Computed values

According to r2SCAN+rVV10, TcCl4 in I4/mmm has a volume of 23.5 Å³ per atom. As measured, TcCl4 (Pbca) has a volume of 24.14 Å³/atom (100 K, diffraction). According to r2SCAN, rhombohedral Cu4Zn3Ga6 intermetallic in #146 (no spin) has a formation energy of 0.05 eV per atom. At the r2SCAN level, hexagonal titanium beryllium boride (TiBeB) in #187 shows a volume of 9.7 Å³ per atom. According to r2SCAN, tetragonal rubidium iridium oxide (Rb2IrO4) in #139 has a formation energy of -1.17 eV per atom. At the r2SCAN+U level, monoclinic strontium iron ruthenium oxide (Sr2FeRuO6) in #14 shows a density of 5.89 g/cm³ and an energy above competing phases of -59 meV/atom. According to r2SCAN, monoclinic Li7Ge3OsO12 in #5 has a largest atomic moment of 1.34 μB, a magnetisation of 0.00 T and a lead of parallel spins over the best other order of -31.9 meV per magnetic atom. According to the free ion's multiplets, rhombohedral uranium tantalum carbide (UTa4C5) in #166 has a free f ion's effective moment at 300 K of 3.7 μB. At the r2SCAN+rVV10 level, monoclinic TeO2 in #14 shows a formation energy of -1.11 eV per atom. Experimentally, TeO2 (P41212) has a formation enthalpy of -77.69 kcal/mol, or -1.123 eV/atom (298 K). At the r2SCAN+rVV10 level, tetragonal lithium zinc sulfide (Li2ZnS2) in #115 shows a computed band gap of 3.07 eV. At the r2SCAN+rVV10 level, Y6FeBi2 in P-62m shows a magnetic moment of 0.03 μB per atom. At the r2SCAN level, tetragonal LiYSiO4 in #82 shows a volume of 10.9 Å³ per atom. At the r2SCAN level, triclinic sodium plutonium fluoride (Na3Pu2F12) in #1 shows a density of 5.88 g/cm³, an energy above competing phases of 41 meV/atom and a cohesive energy of 4.61 eV/atom. According to r2SCAN, orthorhombic NaEuPS4 in #40 has a volume of 23.3 Å³ per atom. According to DD-r2SCANH with spin-orbit coupling, monoclinic potassium sodium cadmium oxide (KNaCd3O4) in #8 has a computed band gap of 2.41 eV. According to r2SCAN, ReOsAl2 in P4/nmm has a density of 12.85 g/cm³, an energy above competing phases of 27 meV/atom, a cohesive energy of 6.17 eV/atom and a states at Fermi level of 0.31 per eV per atom. At the r2SCAN+rVV10 level, AgCrP2Se6 in C2 shows a largest atomic moment of 2.92 μB, a magnetisation of 0.15 T and a lead of parallel spins over the best other order of 0.0 meV per magnetic atom.